Q: What does HSE give for InAlAsSb in Pmm2 (-1% biaxial strain in the (001) plane)?
A: The calculated energy gap is 0.59 eV.

Q: What does HSE give for Ge₂ZrTiO₆ in I4mm?
A: The calculated energy gap is 2.73 eV.

Q: What does PBE+D3(BJ) give for NbSnS₂Se₂ in P2/m (under biaxial strain of -2.4% in the (100) plane, other dimensions fixed)?
A: The calculated energy gap is 0.00 eV.

Q: What does DFT-LDA give for CdIn2Se4 in P-42m (+0.5% biaxial strain in the (001) plane)?
A: The calculated energy gap is 0.73 eV.
In experiments on unstrained CdIn2Se4 (P-42m), the band gap is 1.55 eV (photocurrent spectral response in a photoelectrochemical cell).